Task: estimate the MS-PBEl result for the (11-20) surface of Co3Al (P-6m2) (7.7 Å film).
Answer: net moment 1.20 μB/atom

Q: What does DFT (LDA) give for MnFe4 (Fmmm, no. 69)?
A: The density of states within about 0.2 eV of the Fermi level is 1.082 states/eV per atom, the spin polarisation near the Fermi level is 40.38 % and the largest spin moment on one atom is 2.161 μB.

Q: What does TM give for Pt_Hf (4-fold site) in Hf3Si2 (P4/mbm, no. 127) (site fraction 1/24) (remark: doubtful: it includes the strain energy of another functional's geometry)?
A: The substitution energy is 0.09 eV.

Task: estimate the hybrid DFT (HSE06) result for Ti4Nb4Zn(100) surface (I4/mmm, no. 139) (t_film = 4.7 Å) (remark: doubtful: it includes the strain energy of another functional's geometry).
Answer: surface energy 2.11 J/m2

Task: estimate the hybrid DFT (HSE06) result for RbTlI2(10-10) surface (R-3m, no. 166) (t_film = 4.3 Å).
Answer: computed smallest direct gap 2.635 eV

Q: What does hybrid DFT (HSE06) give for Ti2Cu3Al(10-10) surface (P63/mmc, no. 194) (t_film = 12.8 Å)?
A: The work function is 3.82 eV.

Task: estimate the hybrid DFT (HSE06) result for InAl3As3Sb(010) surface (Cm, no. 8) (t_film = 10.4 Å).
Answer: electron affinity 4.18 eV

Q: What does DFT (r2SCAN) give for the (100) surface of BaCuSeF (P4/nmm) (4.2 Å film)?
A: The surface energy is 0.55 J/m2.

Task: estimate the hybrid DFT (HSE06) result for the (001) surface of LaPd4Sn2 (P42/mnm) (4.2 Å film) (remark: doubtful: it includes the strain energy of another functional's geometry).
Answer: surface energy 1.15 J/m2

Task: estimate the PET-OMat-S (machine-learned potential) result for Sc5Ru (P-1, no. 2).
Answer: bulk modulus 61 GPa

Task: estimate the DFT-PBEsol result for MnIr2Co (I-4m2).
Answer: volume 12.4 Å³/atom

Task: estimate the DFT-PBEsol result for Ni2Cu7 (P-31m, no. 162).
Answer: density of states within about 0.4 eV of the Fermi level 0.577 states/eV per atom

Task: estimate the PBEsol+D3(BJ) result for the (010) surface of In3Al2P3Sb2 (Cm) (4.2 Å film) (remark: doubtful: it includes the strain energy of another functional's geometry).
Answer: surface energy 0.76 J/m2

Task: estimate the DFT (r2SCAN) result for Ti5Co3 (P63/mcm).
Answer: lattice constant a 7.221 Å and lattice constant c 4.966 Å

Q: What does r2SCAN+D3(BJ) give for a neutral P-on-Ga antisite (site 1 of 4) in GaAlP2 (C2) (32-atom cell) (remark: doubtful)?
A: The net spin moment of the cell is 0.222 μB and the largest spin moment on one atom is 0.032 μB.

Q: What does hybrid DFT (HSE06) give for V5Ru6Si(010) surface (Cmmm, no. 65) (t_film = 12.7 Å)?
A: The work function is 4.93 eV.

Q: What does DFT (r2SCAN) give for As_In (q = 0) (site 5 of 6) in In6GaP4As3 (Cm, no. 8) (42-atom simulation cell)?
A: The mean outward shift of the defect site's first shell of neighbours is -0.006 Å and the largest shift of a host atom is 0.077 Å.

Task: estimate the PET-MAD-S 1.6 (machine-learned potential) result for WIr2Al (P4/mmm, no. 123).
Answer: shear modulus (Hill average) 149.5 GPa, Young's modulus (Hill average) 370.4 GPa, elastic constant C11 476.9 GPa, elastic constant C12 84.23 GPa, elastic constant C13 163.9 GPa and elastic constant C33 351.0 GPa

Task: estimate the HSEsol result for YSeF (P4/nmm).
Answer: computed band gap 1.74 eV

Q: What does HSE12 give for O_C (site 3 of 8) in 24R-silicon carbide (12.5% O substitution)?
A: The computed widest gap near the Fermi level is 0.987 eV and the computed gap between filled and empty levels is 0.987 eV.
Measurements on undoped SiC (24-layer polytype, R3m) find a band gap of 2.73 eV (optical).

Q: What does hybrid DFT (HSE06) give for V_Mg (q = 0) in MgGa3 (I4/mmm, no. 139) (36-atom simulation cell)?
A: The density of states within about 0.4 eV of the Fermi level is 0.343 states/eV per atom.

Task: estimate the hybrid DFT (HSE06) result for AuIn3 (Pmmn, no. 59) (remark: doubtful: it includes the strain energy of another functional's geometry).
Answer: energy of formation -0.12 eV/atom

Task: estimate the DFT-PBEsol result for Sc_Br (q = 0) in a sheet of scandium oxybromide (24-atom simulation cell).
Answer: net spin moment of the cell 2 μB and largest spin moment on one atom 0.655 μB

Q: What does hybrid DFT (HSE06) give for RbLuO2 (P63/mmc, no. 194)?
A: The volume is 16.4 Å³/atom.
In experiments on RbLuO2 (R-3m), the volume is 15.98 Å³/atom (diffraction).